DFT-r2SCAN gives BaCl2H (P2/m) a volume of 25.1 Å³ per atom.

SevenNet-0 (machine-learned potential) predicts that ordered Mg0.2Cd0.8O (I4/m) (-2% biaxial strain in the (100) plane) has an energy relative to the unstrained cell of 5.759 meV/atom and a mean in-plane stress, positive in tension of -3.635 GPa.

DFT-PBEsol gives AgGaInMg (Cm) a formation energy of -0.09 eV per atom.

DFT-r2SCAN predicts that NbNi4Ga (C2/m) (remark: without LO-TO splitting) has a highest zone-center phonon frequency of 305 cm⁻¹.

BLYP predicts that CaF6Pb (Fm-3m) (at 8 GPa) has a static dielectric constant of 6.7.

MACE-MPA-0 (machine-learned potential) predicts that BiInPTl (Cc) has a shear modulus (Hill average) of 12.56 GPa, a Young's modulus (Hill average) of 34.01 GPa, a highest zone-centre vibration of the computed cell of 280.4 cm⁻¹, an energy of mixing from In2PBi and Tl2PBi in the I-42d structure of -9.997 meV/atom, a Poisson's ratio (Hill average) of 0.354 and a longitudinal speed of sound in a polycrystal of 2.825 km/s.

DFT-HSE06 predicts that Ge3Si2Zr (P3m1) (remark: without LO-TO splitting) has a highest zone-center phonon frequency of 396 cm⁻¹.

DFT-r2SCAN gives Cl4Tl2Yb (I4/mmm) a volume of 32.2 Å³ per atom.

PET-OMat-S (machine-learned potential) predicts that AgCNS (Pnnm) has a volume of 21.8 Å³ per atom. In the lab, it shows a volume of 20.16 Å³/atom (diffraction).

PBEsol+DMFT predicts that Fe2O7Sb2 (C2/m) (remark: not the ground state) has a largest lasting moment of a d shell in the paramagnet of 3.855 μB and a largest instantaneous moment of a d shell of 3.884 μB.

DFT (LDA) gives RbKNaTaSe4 (I-4) (remark: doubtful: it includes the strain energy of another functional's geometry) an energy of mixing from RbNa2TaSe4 and RbK2TaSe4 in the I-42m structure of -3.836 meV/atom.

LDA+U predicts that Ni2O4Si (Fd-3m) (+1.5% biaxial strain in the (111) plane) has a net magnetic moment of 0.57 μB per atom.

DFT-HSE06 gives AlGaP2O8 (C2) a lattice constant a of 7.188 Å, a lattice constant b of 7.174 Å, a lattice constant c of 7.078 Å, a density of 2.608 g/cm³, a mean distance to the nearest neighbour of 1.567 Å and a β of the conventional cell of 90.48 °.

DFT-r2SCAN gives ordered Hg0.2Zn0.8Se0.2Te0.8 (Cm) (-0.75% biaxial strain in the (001) plane) a lowest optical phonon at the zone centre (negative if imaginary) of 24.95 cm⁻¹.

r2SCAN+rVV10 predicts that ordered NaMgSb0.5As0.5 (P4mm) (1 + 1 superlattice) has a mean electron effective mass of 0.22 electron masses.

DFT-PBEsol gives PbRe2O6 (P-31m) (remark: doubtful) a formation energy of -1.39 eV per atom.

MACE-MPA-0 (machine-learned potential) predicts that ZrAu3 (I4/mmm) has a shear modulus (Hill average) of 20.62 GPa, a Young's modulus (Hill average) of 57.78 GPa, an elastic constant C11 of 165.1 GPa, an elastic constant C12 of 86.78 GPa, an elastic constant C13 of 143.1 GPa and an elastic constant C33 of 164.6 GPa.

DFT-r2SCAN predicts that Ca2Ti2SnO8 (C2/m) has a hole mass (harmonic mean over directions) of 2.515 m_e.

SCAN gives ZrVB4 (P6/mmm) (2 + 2 superlattice) a density of states within about 0.4 eV of the Fermi level of 0.254 states/eV per atom.

HSEsol predicts that SiGe (Pmma) (remark: doubtful: it includes the strain energy of another functional's geometry) has an energy relative to the zinc blende structure of -3.27 meV/atom.

DFT-HSE06 gives ordered Ba2As0.5P0.5 (P4/mmm) a formation energy of -0.98 eV per atom.

DFT-r2SCAN predicts that Mg6SSe2Te3 (Pm) has a highest zone-centre vibration of the computed cell of 330.3 cm⁻¹.

RPA@r2SCAN gives MoV (Pm-3m) a formation energy of -0.09 eV per atom.

DFT-HSE06 gives ordered Cs0.5K0.5AuF4 (Imm2) a computed band gap of 4.86 eV.